compound  symmetry  system  method  theoretical smallest direct gap [eV]  measured
ordered Ga<sub>0.75</sub>Al<sub>0.25</sub>N  P3m1  uniaxially strained by -1% along [0001]  r2SCAN meta-GGA  2.816  Ga0.75Al0.25N (alloy, P63mc): band gap = 3.95 eV (film, 106 nm, 300 K, spectroscopic ellipsometry)